1. AlAsO₃ (No. 148): r2SCAN+rVV10 net moment 0.00 μB per atom
2. orthorhombic CaTa₂O₆: HSE06 calculated band gap 5.11 eV [experiment: CaTa2O6 (phase not stated): band gap 4.0 eV]
3. AlCr₂O₆ (No. 150): r²SCAN energy of formation -2.29 eV per atom
4. Ti₃PdZn₂ (No. 99), neutral zinc vacancy (VZn), Zn-rich: PBEsol defect formation energy 1.44 eV
5. GeSiS3 (P21/c): HSE06 calculated least direct gap 2.96 eV, calculated band gap with spin-orbit coupling 2.94 eV
6. KCu₄Se₂ (No. 166): r²SCAN energy of formation -0.33 eV per atom
7. AgInS₂ (No. 33), iron at the indium position (FeIn): the study of a defect in HSE06 (with r2SCAN's lattice and size correction) defect's acceptor level by HSE06, above the valence-band top 1.09 eV, defect's deepest level by HSE06, from the nearer band edge 0.57 eV
8. SrPd₃P₂ (No. 12), (112̄) slab: RPBE work function 3.65 eV
9. Ga₃Ir(NO₂)₄(NO₃)₁₆ (No. 1): r²SCAN (remark: the magnetic order is undecided) largest atomic moment 1.00 μB, magnetisation 0.02 T, lead of parallel spins over the best other order 0.0 meV per magnetic atom
10. LiBa₃Mg (No. 26): PBEsol density 3.25 g/cm³, energy above competing phases 52 meV/atom, states at Fermi level 1.36 per eV per atom
11. pyrochlore La₂Ce₂O₇: derived from HSE06, and from the study of doping limits (r2SCAN, against HSE06's band edges) span between the two doping limits 1.58 eV
12. Sn3WO6 (C2/c): r2SCAN+U net moment 0.00 μB per atom
13. pyrochlore Lu₂Hf₂O₇ (No. 227), (211) slab: r²SCAN surface energy 1.73 J/m²
14. Mn2FeSbO6 (P21/c): r2SCAN+U shear modulus 86 GPa, Young's modulus 223 GPa
15. AgMg₂GaTe₄ (No. 121), copper at the gallium position (CuGa): the study of a defect (r2SCAN+rVV10, against HSE06's band edges, with one trapped carrier's self-interaction removed) defect's formation energy in mid-gap, under the growth that favours it 0.78 eV
16. GeS₂-II: r2SCAN+rVV10 volume 23.3 Å³ per atom [experiment: volume 22.88 Å³/atom (diffraction)]
17. KCuSc₂Se₄ (No. 63): r2SCAN+rVV10 net moment 0.00 μB per atom
18. Bi₁₆ZrTi₁₅O₅₆ (No. 2): HSE06 calculated band gap 3.77 eV
19. Cu3Mo2O9 (P-1): r²SCAN bulk modulus 48 GPa
20. Sr₂Al₂SiO₇ (No. 4): r²SCAN net moment 0.00 μB per atom
21. Sn₃O₄ (No. 14), (100) slab: the study of adsorption in HSE06 (starting from r2SCAN+rVV10's structures) adsorption energy of CO by HSE06 -0.03 eV
22. HgNi7Al16O32 (Cm): r2SCAN+U largest atomic moment 1.68 μB, magnetisation 0.04 T
23. HfGeTe₄ (No. 36), (010) slab: r2SCAN+D4 surface energy 0.15 J/m²
24. ZrO₂ (No. 29), phosphorus at the zirconium position (PZr): the study of a defect in HSE06 (with r2SCAN's lattice and size correction) defect's donor level by HSE06, below the conduction-band bottom 2.41 eV, defect's acceptor level by HSE06, above the valence-band top 3.10 eV, defect's deepest level by HSE06, from the nearer band edge 2.41 eV